First-principles data

We ran r2SCAN+U on Ba3Mo2O8 (barium molybdenum oxide) (space group C2/c) and found that its volume is 17 Å³/atom.

When ScOF (space group P21/m) is calculated with r2SCAN meta-GGA, the volume is 11 Å³/atom. In the lab, ScOF (P21/c) shows a volume of 11.46 Å³/atom (diffraction).

When ScHfIr2BiTe (space group I-4) is calculated with r2SCAN meta-GGA, the density is 12.15 g/cm³, the cohesive energy is 5.73 eV/atom and the states at Fermi level is 0.00 per eV per atom.

When WO3 (tungsten oxide) (space group P3) is calculated with r2SCAN meta-GGA, the shear modulus is 49 GPa and the Young's modulus is 115 GPa.

When the (211) facet of SnWO4 (tin tungsten oxide) (space group P213) is calculated with r2SCAN meta-GGA, the surface energy is 0.3 J/m2.

When Ba3CdTe5 (barium cadmium telluride) (space group P63/m) is calculated with HSE06 hybrid DFT, the calculated least direct gap is 0.98 eV and the calculated band gap with spin-orbit coupling is 0.48 eV.

We ran r2SCAN meta-GGA on WSiO5 (space group P4/n) and found that its density is 5.77 g/cm³ and its cohesive energy is 6.43 eV/atom.

We ran r2SCAN meta-GGA on the (010) facet of Zn2SiS2 (space group Imm2) and found that its surface energy is 0.4 J/m2.